rev-vdW-DF2 run on orthorhombic PbSiC2 (space group Pmm2), at 1 GPa finished: a = 2.679 angstrom, b-axis lattice constant = 3.132 angstrom, cell length c = 7.379 angstrom, ρ_calc = 6.954 g/cm³, average nearest-neighbour interatomic distance = 1.899 angstrom, shortest C–neighbor distance in the first coordination shell = 1.506 angstrom
PBE+D3(BJ) run on Ti2CO2 (space group I-4m2), -1.2% biaxial strain in the (110) plane finished: a = 3.271 angstrom, cell length c = 11.57 angstrom, ρ_calc = 3.751 g/cm³, average nearest-neighbour interatomic distance = 1.879 angstrom, shortest Ti–neighbor distance in the first coordination shell = 1.839 angstrom, longest Ti–X distance (X = first-shell neighbor) = 2.038 angstrom
DFT (PBE) run on orthorhombic ZrMnSi2 (zirconium manganese silicide) (space group Immm) finished: a = 5.151 angstrom, b-axis lattice constant = 7.879 angstrom, cell length c = 17.29 angstrom [experimental value: a = 5.167, b = 7.892, c = 17.324 Å (diffraction, on the paper's own axes)]
PBE+D3(BJ) run on orthorhombic Ta3WS8 (tantalum tungsten sulfide) (space group Imm2) finished: a = 3.269 angstrom, b-axis lattice constant = 23.48 angstrom, cell length c = 5.664 angstrom, ρ_calc = 7.512 g/cm³, average nearest-neighbour interatomic distance = 2.444 angstrom, shortest S–neighbor distance in the first coordination shell = 2.421 angstrom